First-principles data

FeTe4Ti (space group No. 10) by BLYP (remark: not the ground state) -> calculated electronic band gap 0.00 eV
SSeW (space group No. 8), under biaxial strain of -0.8% in the (100) plane by GFN1-xTB (tight binding) -> calculated electronic band gap 1.49 eV [measured: SSeW (P3m1): optical gap 1.9 eV (film, 1 layer, 0 K, photoluminescence)]
Mg14NaNb (space group No. 187), under biaxial strain of +1.5% in the (11-20) plane by PBE -> calculated electronic band gap 0.00 eV
h-boron nitride, -2.4% [1-100] uniaxial strain by LDA (remark: doubtful: the cells may differ in a second way, such as a distortion that only some of them made, so their differences needn't come from the stated change) -> calculated electronic band gap 3.41 eV [measured: unstrained BN (hexagonal, P63/mmc): band gap 6.4 eV (approximate)]
arsenic (space group No. 166) by r2SCAN -> calculated electronic band gap 0.00 eV [measured: As (Cmce): band gap 0.29 eV (quoted from a scanning tunnelling study)]
FeGaO3 (space group No. 221) by PBE+U -> calculated electronic band gap 0.00 eV [measured: FeGaO3 (Pna21): band gap 2.7 eV (approximate value, photocatalyst sample)]
Cd3S3SeZn (space group No. 46) by LDA -> calculated electronic band gap 0.79 eV
CrMoN2 (space group Cm) by WC -> calculated electronic band gap 0.00 eV
NbWS2Se2 (space group P-6m2), +1% biaxial strain in the (0001) plane by optB88-vdW -> calculated electronic band gap 0.00 eV
Hf3O8Ti (space group No. 38) by HSEsol -> calculated electronic band gap 4.28 eV
ReS8TaW2 (space group No. 187) by TPSS -> calculated electronic band gap 0.00 eV
As5Ga5InP (space group No. 8), under biaxial strain of -1.5% in the (010) plane by PBE+D3(BJ) -> calculated electronic band gap 0.50 eV
O10Ta3V (space group No. 6) by rev-vdW-DF2 -> calculated electronic band gap 1.74 eV
GeH2HgO4 (space group No. 26), lattice fixed to that of H2HgSiO4 by HSE06@PBE (remark: doubtful: a control may not isolate what it is meant to, or may not be quite as described) -> calculated electronic band gap 2.14 eV
AlLiO6Sn2 (space group No. 146), under biaxial strain of +2.4% in the (0001) plane by HSE06@PBE -> calculated electronic band gap 3.84 eV
O6TeW (space group No. 99) by HSE06@PBE -> calculated electronic band gap 2.44 eV
Sb2Se3, sheet by r2SCAN -> calculated electronic band gap 0.76 eV
CuScTe2 (space group No. 156), uniaxially strained by +2% along [11-20], zero transverse strain by GW (G0W0 from PBE) -> calculated electronic band gap 0.99 eV
alpha-gallium(III) oxide, -1.5% [1-100] uniaxial strain by HSE06@PBE -> calculated electronic band gap 4.44 eV [measured: unstrained Ga2O3 (α, corundum, R-3c): band gap 5.1 eV]
C2Li2Pd (space group No. 164) by revPBE -> calculated electronic band gap 0.00 eV
In2TlScI6 (space group Fm-3m), at 8 GPa by LDA -> calculated electronic band gap 0.89 eV
CsF6NaRbSc (space group No. 131) by PBE0 -> calculated electronic band gap 10.21 eV
Hf4O12SnZn3 (space group No. 204), +2.4% [110] uniaxial strain by HSE06@PBE (remark: doubtful: the step to a band edge, which was taken from another method's bands, may not hold here) -> calculated electronic band gap 4.66 eV
BaFe2LaO6 (space group No. 225), -3% [111] uniaxial strain by r2SCAN -> calculated electronic band gap 0.00 eV
AlN2Sc (space group No. 156), lattice fixed to that of InAlN2 by mBJ -> calculated electronic band gap 3.85 eV
Hf2N2Te (space group No. 164) by WC -> calculated electronic band gap 0.00 eV
HZO (space group No. 7), under biaxial strain of +1.6% in the (001) plane by PBEsol -> calculated electronic band gap 3.76 eV
CaMg2As2 (space group P-3m1) by r2SCAN -> calculated electronic band gap 1.67 eV
O6Pb2RuTi (space group No. 25), ε_biax = +1.6% in the (001) plane, all other strains zero by PBE -> calculated electronic band gap 0.00 eV
body-centered tetragonal zinc oxide by r2SCAN -> calculated electronic band gap 1.19 eV [measured: ZnO (P63mc): band gap 3.2 eV (bulk)]
Al2BaHfO6 (space group No. 123), lattice fixed to that of SrAl2HfO6 by revPBE -> calculated electronic band gap 2.16 eV
Al3AsSb2 (space group No. 44), ε_biax = +2.4% in the (001) plane, all other strains zero by HSE06@PBE -> calculated electronic band gap 1.64 eV